Computed values

Mn [P63/mmc] by MEAM (force field) → cell volume per atom 12.5 Å3/atom; vs expt.: Mn (I-43m): volume 12.20 Å³/atom (diffraction)
VAu₄ [No. 12], (001)-plane biaxial strain: -1.6% by DFT (r2SCAN) → cell volume per atom 16.8 Å3/atom
ScIrRu₂ [No. 123] by MACE-MPA-0 (machine-learned potential) → cell volume per atom 15.2 Å3/atom
Ti₃TaC₃ [No. 63], (010)-plane biaxial strain: +1.6% by DFT (PBEsol) → cell volume per atom 11.6 Å3/atom
C₂₈H₁₆S₂ [No. 14], pressure: 6 GPa by rVV10 → cell volume per atom 8.2 Å3/atom; vs expt.: C28H16S2 (P21/c) at ambient pressure: volume 10.14 Å³/atom (113 K, diffraction)
Fe₅Ga₂Si [No. 139], (001)-plane biaxial strain: -1.5% by SevenNet-0 (machine-learned potential) → cell volume per atom 11.7 Å3/atom
C₄H₁₂F₄O₂S₂Pb₂ [No. 2], pressure: 4.5 GPa by rVV10 → cell volume per atom 9.7 Å3/atom
SnPtSe₄ [No. 12] by SCAN+rVV10 → cell volume per atom 23.8 Å3/atom
YZr2Ge4 [Immm] by DFT (r2SCAN) → cell volume per atom 20.2 Å3/atom
Mo₂AlN [No. 194], (11-20)-plane biaxial strain: +1% by PET-OMat-S (machine-learned potential) → cell volume per atom 13.0 Å3/atom
UAu₂Si₂ [No. 129] by BEEF-vdW (remark: not the ground state) → cell volume per atom 19.3 Å3/atom
SrAl₂SnO₆ [No. 123] by rigid-ion Morse (force field) → cell volume per atom 10.4 Å3/atom
CrRh₂In [No. 139] by DFT (PBEsol) → cell volume per atom 14.7 Å3/atom
H₃Se₂ [No. 1] by rev-vdW-DF2 (remark: doubtful: two programs disagree under rev-vdW-DF2) → cell volume per atom 16.8 Å3/atom
NaCu₂VS₄ [No. 111] by DFT (r2SCAN) → cell volume per atom 24.6 Å3/atom
Pd₃Cu₃Au₂ [No. 65], (001)-plane biaxial strain: +1% by DFT (PBEsol) → cell volume per atom 14.1 Å3/atom
SnTe₂ [No. 166] by r²SCAN+rVV10 → cell volume per atom 31.4 Å3/atom
Mg₆Te₅Se [No. 12] by SevenNet-0 (machine-learned potential) → cell volume per atom 25.7 Å3/atom
SrMg2PbGe [I4mm] by PET-MAD-S 1.6 (machine-learned potential) → cell volume per atom 26.4 Å3/atom
Mg₂CdSnSe₄ [No. 47] by SevenNet-l3i5 (machine-learned potential) → cell volume per atom 23.5 Å3/atom
CsKPH₅ [No. 8] by PET-MAD-S 1.6 (machine-learned potential) → cell volume per atom 19.6 Å3/atom
In₂Ga₅P₆Sb [No. 160] by DFT (PBEsol) → cell volume per atom 22.7 Å3/atom
Fe₇Ni [No. 139] by DFT (r2SCAN) → cell volume per atom 11.6 Å3/atom
SbAs [No. 44] by r²SCAN+D3(BJ) → cell volume per atom 25.4 Å3/atom; vs expt.: SbAs (R-3m): volume 25.35 Å³/atom (diffraction)
SrIrRhO₆ [No. 149] by DFT (r2SCAN) → cell volume per atom 13.9 Å3/atom
RhPb₂ [No. 225] by DFT (r2SCAN) → cell volume per atom 24.2 Å3/atom; vs expt.: RhPb2 (I4/mcm): volume 21.64 Å³/atom (diffraction)
BaPd2Sb2 [I4/mmm] by DFT (r2SCAN) → cell volume per atom 25.0 Å3/atom
Ti₃Co₂Al₃ [No. 189] by r²SCAN+rVV10 → cell volume per atom 14.4 Å3/atom
Mn₄GaAl₃ [No. 47], spin-paired calculation by DFT (r2SCAN) → cell volume per atom 12.0 Å3/atom
Mg₃Y₃PtCu₂ [No. 189], pressure: 2 GPa by OFR2 → cell volume per atom 20.3 Å3/atom
Zr₂BAs [No. 63] by DFT (r2SCAN) → cell volume per atom 16.9 Å3/atom
TiWCSi [No. 160], (0001)-plane biaxial strain: +1.2% by DFT (PBEsol) → cell volume per atom 13.0 Å3/atom